First-principles data

Crystal; Symmetry; System; Functional; Remark; Result; measured
ScNbO4; Pnc2; Ta dopant on a Nb site (Ta(Nb)), substituted fraction x = 1/8; DFT (LDA); doubtful: it includes the strain energy of another functional's geometry; ΔE_sub -0.8 eV; -
Fe5Co3PdNi; P4mm; -; DFT-PBEsol; -; volume 11 Å³/atom; -
ZrScIr3In2; Pm; -; DFT-HSE06; -; theoretical band gap 0.0 eV; -
Y2Pd5Cu5; Pmmm; Sr substituting for Y (18-fold site), 1 in 4; r2SCAN+SOC; doubtful: it includes the strain energy of another functional's geometry; ΔE_sub 0.9 eV; -
HfZr3Ti2Ni2; I4mm; -; optB88-vdW; doubtful: it includes the strain energy of another functional's geometry; E_f -0.2 eV per atom; -
α-UO3; P-3m1; -; DFT-HSE06; -; "theoretical largest spacing between adjacent energy levels near the Fermi level 3.071 eV; theoretical HOMO-LUMO gap 3.071 eV"; UO3 (P-3m1): band gap = 2.26 eV (film, UV-vis spectroscopy)
BaPt2Ga2; P4/nmm; neutral vacancy on the Ba sublattice (V(Ba)), 30-atom cell, chemical potentials of the pure elements; DFT-PBEsol; -; defect formation enthalpy ΔHf 3.5 eV; -
Ruddlesden-Popper Ba2SnO4; I4/mmm; Rh substituting for Sn, 1 in 5; B3PW91; -; "theoretical largest spacing between adjacent energy levels near the Fermi level 2.386 eV; theoretical HOMO-LUMO gap 0.000 eV; total spin moment per cell 1 μ_B; maximum spin magnetic moment on a single atom 0.595 μ_B"; -
Co2Pd5Ni5; C2/m; -; DFT-PBEsol; -; "lattice parameter a 11.12 angstrom; lattice constant b 3.609 angstrom; lattice parameter c 8.245 angstrom"; -
rock-salt YSe; -; (001) slab, film 8.5 angstroms in thickness; PET-OMAD-S (machine-learned potential); -; surface energy 0.5 J/m^2; -
PtPdZn4; C2/m; (100) slab, film 16.2 angstroms in thickness; DFT-HSE06; doubtful: it includes the strain energy of another functional's geometry; surface energy 0.9 J/m^2; -
Cr6MnFe; P4/mmm; Pt substituting for Fe, 1 in 4; DFT-r2SCAN; doubtful; avg. dopant–NN distance (8 neighbors) 2.647 angstrom; -
Ni2HfSi; Pmma; (001) slab, film 12.1 angstroms in thickness; DFT-PBEsol; -; surface energy 2.7 J/m^2; -
TaPt5; Cmmm; (010) slab, film 11.8 angstroms in thickness; DFT-r2SCAN; -; DOS within ~0.2 eV of EF 0.677 states/eV per atom; -
Ba4CaF10; I4/m; (101) slab, film 10.2 angstroms in thickness; DFT-HSE06; -; surface energy 0.5 J/m^2; -
Cs2BiF6; P-3m1; (10-10) slab, film 11.2 angstroms in thickness; r2SCAN+SOC; -; E_vac − EF 5.1 eV; -